Computed values

Experimentally, K2TeCl6 (Fm-3m) has a volume of 28.96 Å³/atom (diffraction). We ran LDA on cubic potassium hexachlorotellurate [Fm-3m] and found that its volume is 26 Å3/atom.

When a sheet of Ga2SeS is calculated with GGA-PBE (remark: doubtful), the valence band maximum below the vacuum level is 5.9 eV.

We ran PET-OMat-S (machine-learned potential) on monoclinic NiSbTe4 [P2/m] and found that its bulk modulus K is 39 GPa.

We ran MACE-MPA-0 (machine-learned potential) on tetragonal Ir3Ag3Sb2 (iridium silver antimonide) [P4mm] and found that its bulk modulus K is 106 GPa.

We ran GGA-PBEsol on rhombohedral ScInGa2O6 (scandium indium gallium oxide) [R3] (remark: doubtful) and found that its directionally averaged hole effective mass (harmonic mean) is 2.057 m_0.

When orthorhombic TiGeSi2O8 [Imm2] is calculated with GGA-PBEsol, the CBM effective mass is 1.35 m_0.

We ran GFN1-xTB (tight binding) on orthorhombic AlB3N4 [Pmm2] (at 1.5 GPa) (remark: doubtful: it relaxed to a cell whose proportions differ from the given one's by over 8%) and found that its directionally averaged hole effective mass (harmonic mean) is 1.341 m_0.

We ran rev-vdW-DF2 on PtPdSi [F-43m] (+3% uniaxial strain along [001]) (remark: doubtful: differences from other cells or methods may come from unequal k-meshes, smearings or other settings; without LO-TO splitting) and found that its highest phonon wavenumber at q = 0 (without LO–TO splitting) is 330 cm-1.

When tetragonal lanthanum tantalate [P-4m2] is calculated with GGA-PBEsol (remark: doubtful: it includes the strain energy of another functional's geometry), the heat of formation is -3.0 eV per atom.

When rhombohedral intermetallic IrAl5 [R-3c] (-1.6% biaxial strain in the (0001) plane) is calculated with GGA-PBE, the theoretical band gap is 0.0 eV.

Experimentally, unstrained SiO2 (P3121) has a volume of 12.56 Å³/atom (diffraction). When orthorhombic silica [Cmcm] (+0.5% biaxial strain in the (100) plane) is calculated with non-SCC DFTB (tight binding), the volume is 18 Å3/atom.

When rhombohedral thallium metavanadate [R3m] (on the lattice of TlNiO3) is calculated with GGA-PBE, the theoretical band gap is 0.0 eV.